Simulation summary

GGA-PBEsol predicts that YCu4Zn2 in I4/mmm, tetragonal has a formation energy of -0.23 eV per atom.

r2SCAN+rVV10 predicts that Fe3CoGa in R-3m, rhombohedral has a formation energy of -0.12 eV per atom.

r2SCAN meta-GGA predicts that Na2MgTe2 in Ibam, orthorhombic has a formation energy of -1.09 eV per atom.

HSE06 hybrid DFT predicts that Ca4As2S in I-42d, tetragonal has a formation energy of -1.55 eV per atom.

r2SCAN+rVV10 gives KTa(PO4)2 in C2/m, monoclinic a formation energy of -2.69 eV per atom.

r2SCAN+rVV10 gives HgZn3Se4 in I-42m, tetragonal a formation energy of -0.67 eV per atom.

r2SCAN+rVV10 predicts that HoFeI in R-3m has a formation energy of -0.69 eV per atom.

HSE06 hybrid DFT gives Sr2Pt(OH)8 in P21/c a formation energy of -1.46 eV per atom.

r2SCAN+U gives MgCoAs2O7 in P2_1/c, monoclinic a formation energy of -1.79 eV per atom.

r2SCAN meta-GGA gives NdCo9Si4 in I4/mcm, tetragonal a formation energy of -0.39 eV per atom.

r2SCAN meta-GGA predicts that AgPbSbS3 in P21/c has a formation energy of -0.39 eV per atom.

HSEsol gives Bi3AlTa12O36 in Cm, monoclinic a formation energy of -2.72 eV per atom.

r2SCANh gives Ca7CdZn8O16 in Cm a formation energy of -2.27 eV per atom.

HSE06 hybrid DFT predicts that Ag3InGa20S32 in I-42m has a formation energy of -0.72 eV per atom.

r2SCAN meta-GGA gives Sc3Sn7 in Cmmm a formation energy of -0.38 eV per atom.

r2SCAN meta-GGA gives PtGeSe in Pca21 a formation energy of -0.62 eV per atom.

r2SCAN meta-GGA predicts that Ba24NiHf5O36 in P-3 has a formation energy of -2.99 eV per atom.

r2SCAN meta-GGA gives Pt5Cu4 in I4/mmm a formation energy of -0.12 eV per atom.

r2SCAN meta-GGA gives LiIrO4 in P21/c a formation energy of -0.95 eV per atom.

Experiment gives Ca2ZnN2 (I4/mmm) a formation enthalpy of -0.785 eV/atom (298 K, calorimetry). r2SCAN meta-GGA gives Ca2ZnN2 in I4/mmm a formation energy of -0.87 eV per atom.

r2SCAN+rVV10 predicts that Zr3TlS in Cmcm, orthorhombic has a formation energy of -0.89 eV per atom.

r2SCAN meta-GGA gives V54O in P4/mmm, tetragonal (no spin) a formation energy of -0.09 eV per atom.

r2SCAN meta-GGA predicts that PrPdSn in P-62m has a formation energy of -0.96 eV per atom.

r2SCAN meta-GGA predicts that Sc3RhO6 in R-3, rhombohedral has a formation energy of -3.11 eV per atom.

r2SCAN meta-GGA gives B11 ZrAg a formation energy of -0.12 eV per atom.

r2SCAN meta-GGA predicts that NaZnGe in Imm2 has a formation energy of -0.15 eV per atom.

r2SCAN meta-GGA predicts that Sr3Sc2O5Se in P4/mmm has a formation energy of -3.27 eV per atom.

r2SCAN meta-GGA predicts that NdCu9Sn4 in I4/mcm, tetragonal has a formation energy of -0.16 eV per atom.

r2SCAN meta-GGA predicts that Cr4Al in I4/mmm, tetragonal has a formation energy of -0.08 eV per atom.

r2SCAN+rVV10 predicts that Ca3PbS4 in Pmmm, orthorhombic has a formation energy of -2.02 eV per atom.

r2SCAN meta-GGA gives Zr32C31H in Pm-3m, cubic (no spin) a formation energy of -1.00 eV per atom.

r2SCAN meta-GGA gives Cu15Sn4 in I-43d, cubic a formation energy of 0.06 eV per atom.